- MnCl3, sheet: DFT-PBE largest atomic spin magnetic moment 4.182 μB
- CdMnTe₂ [R3m], ε_[112̄0] = -2.25%, uniaxial: DFT (LDA) (remark: not the ground state) largest atomic spin magnetic moment 4.768 μB
- CoNiMo₂O₈ [C2/m]: DFT-r2SCAN largest atomic spin magnetic moment 2.690 μB
- LaY₃Co₄Si₄ [P4mm]: DFT-PBE largest atomic spin magnetic moment 0.400 μB
- calcite-type nickel(II) carbonate, ferromagnetic: DFT-PBE largest atomic spin magnetic moment 1.642 μB; vs lab value: NiCO3 (R-3c): ordered moment = 1.9 μB (for Ni, at 4.5 K, by neutron diffraction, on a powder)
- cobalt dibromide [P3̄m1]: rev-vdW-DF2 largest atomic spin magnetic moment 2.409 μB; vs lab value: ordered moment = 2.8 μB (for Co, neutron diffraction)
- Mn₄Pt₃Si [C2]: DFT-PBE largest atomic spin magnetic moment 3.690 μB
- Cu8VO6 [P63cm]: DFT-r2SCAN largest atomic spin magnetic moment 1.570 μB